Benchmark for KNaThF6 (P-3)

### Volume
| source | value | notes |
|---|---|---|
| r2SCAN+rVV10 | 14.63 Å³/atom | calculated |
| PBE | 15.72 Å³/atom | calculated |
| r²SCAN | 14.96 Å³/atom | calculated |
| measured | 15.10 Å³/atom | diffraction |

### Density
| source | value | notes |
|---|---|---|
| PBE | 4.79 g/cm³ | calculated |
| r2SCAN+rVV10 | 5.15 g/cm³ | calculated |
| r²SCAN | 5.03 g/cm³ | calculated |
| measured | 4.987 g/cm³ | X-ray density, X-ray diffraction |
| measured | 4.985 g/cm³ | single crystal, calculated from X-ray cell, X-ray diffraction |